intermetallic Pd$_{3}$In [No. 221]; SevenNet-0 (machine-learned potential) (remark: without LO-TO splitting); highest zone-center phonon frequency: 167 cm-1
titanium niobium silicide Ti$_{3}$Nb$_{3}$Si$_{4}$ [No. 38]; r2SCAN meta-GGA; density: 5.732 g/cm³; mean distance to the nearest neighbour: 2.509 Å; lattice constant a: 3.448 Å; lattice constant b: 9.460 Å; lattice constant c: 9.496 Å; mean distance from the Nb site to its first shell of neighbours: 2.649 Å
Rh2B3 [P63/mmc]; SCAN+rVV10; computed band gap: 0.00 eV
V5Pt3 [P-4m2]; rev-vdW-DF2; density of states within about 0.2 eV of the Fermi level: 1.445 states/eV per atom
BSe [R3m], on the lattice of BS; vdW-DF-cx; computed band gap: 1.54 eV
tantalum niobium sulfide Ta$_{3}$NbS$_{8}$ [No. 166], at the lattice parameters of Ta$_{3}$NbSe$_{8}$; rVV10; density of states within about 0.4 eV of the Fermi level: 0.576 states/eV per atom
YBaCuFeO5 [P4mm]; r²SCAN-L (remark: not the ground state); density of states within about 0.2 eV of the Fermi level: 0.163 states/eV per atom; spin polarisation near the Fermi level: -0.02 %; largest spin moment on one atom: 3.730 μB
barium cuprate [No. 63]; r2SCAN meta-GGA; formation energy: -1.84 eV/atom
CaBiAsO$_{6}$ [No. 149], (11$\bar{2}$0) biaxial strain, ε = -1%; r2SCAN meta-GGA; static dielectric constant: 11.2
Cs$_{4}$ClBr$_{3}$ [No. 221]; r2SCAN meta-GGA; volume: 47.6 Å³/atom
intermetallic Hf$_{2}$Ru [No. 164]; HSE06 hybrid DFT; formation energy: -0.36 eV/atom
ScAlN2 [I41/amd], at 12 GPa; r2SCAN meta-GGA; lowest optical phonon at the zone centre (negative if imaginary): 192.6 cm⁻¹
Mg$_{4}$Zn$_{4}$S$_{5}$Se$_{3}$ [No. 156]; SCAN+rVV10; mean electron effective mass: 0.22 m_e
TaAg2In [P2/m]; HSE06 hybrid DFT; lowest optical phonon at the zone centre (negative if imaginary): 14.52 cm⁻¹
Rb$_{2}$H$_{2}$S [No. 15]; PET-MAD-S 1.6 (machine-learned potential); lowest optical phonon at the zone centre (negative if imaginary): 28.80 cm⁻¹
Co2NiCu3Sn6 [R-3]; SOGGA; density of states within about 0.4 eV of the Fermi level: 0.554 states/eV per atom; energy of mixing from NiCuSn2 and CoCuSn2 in the P-3m1 structure: -0.328 meV/atom
Ba2ZnF6 [P-3m1]; WC (remark: doubtful); hole mass (harmonic mean over directions): 3.169 m_e
BaNa$_{2}$SnS$_{2}$Se$_{2}$ [No. 5]; vdW-DF3-opt1 (remark: doubtful: it includes the strain energy of another functional's geometry); formation energy: -1.22 eV/atom
MgCd3SeTeS2 [Amm2]; DFT-LDA (remark: doubtful); static dielectric constant: 9.9
chalcopyrite zinc silicon nitride, (001) biaxial strain, ε = -1.2%; DD-RSH-CAM; computed band gap: 5.46 eV
cesium rubidium telluride Cs$_{3}$RbTe$_{2}$ [No. 115]; optPBE-vdW; formation energy: -1.09 eV/atom
BiGaF6 [R-3], +1% biaxial strain in the (11-20) plane, other dimensions held; PBE0+SOC (remark: doubtful: the k-points may have missed a band edge, or a crossing of bands); computed band gap: 6.27 eV
Ge3Si [R3m]; DFT (PBEsol); elastic Debye temperature: 397.2 K
Zr3C2 [P-3m1]; r2SCAN meta-GGA; resistivity from phonons at 300 K (in the basal plane): 30.44 μΩ cm; resistivity from phonons at 300 K (along c): 85.02 μΩ cm; electron-phonon coupling constant λ: 0.615; electrons' mean free path at 300 K: 5.681 nm
1T-hafnium(IV) sulfide, uniaxially strained by +3.6% along [1$\bar{1}$00]; rev-vdW-DF2; lowest optical phonon at the zone centre (negative if imaginary): 136.1 cm⁻¹; mean lattice thermal conductivity at 300 K: 10.49 W/(m K); lattice thermal conductivity across the c axis at 300 K: 14.23 W/(m K); lattice thermal conductivity along the c axis at 300 K: 3.021 W/(m K); mean lattice thermal conductivity at 300 K with a single isotope of each element: 10.55 W/(m K)
dicopper tin trisulfide [No. 44]; DFT (PBEsol); volume: 19.5 Å³/atom; vs experimental value: Cu2SnS3 (Cc): volume 20.06 Å³/atom (293 K, diffraction)
MoPt2 [Immm], -1.5% uniaxial strain along [100]; HSE06 hybrid DFT; volume: 14.8 Å³/atom; vs experimental value: unstrained MoPt2 (Immm): volume 15.06 Å³/atom (diffraction)
chalcopyrite ZnGeAs2 [I-42d], +2.4% biaxial strain in the (001) plane; DFT (PBEsol) (remark: without LO-TO splitting); highest zone-center phonon frequency: 260 cm-1; vs experimental value: unstrained ZnGeAs2 (I-42d): highest zone-centre phonon 276 cm⁻¹ (room-temperature micro-Raman)
vanadium tantalum oxide VTaO$_{4}$ [No. 109]; DFT (PBEsol); volume: 10.8 Å³/atom
intermetallic Li$_{3}$Zn [No. 123]; DFT-LDA (remark: doubtful); mean Fermi velocity: 6.066 10⁵ m/s
tin germanide Sn$_{3}$Ge$_{11}$ [No. 160]; r2SCAN meta-GGA; density of states within about 0.4 eV of the Fermi level: 0.051 states/eV per atom
lanthanum rhodium nickel boride LaRh$_{2}$NiB [No. 123]; MACE-MPA-0 (machine-learned potential); volume: 15.2 Å³/atom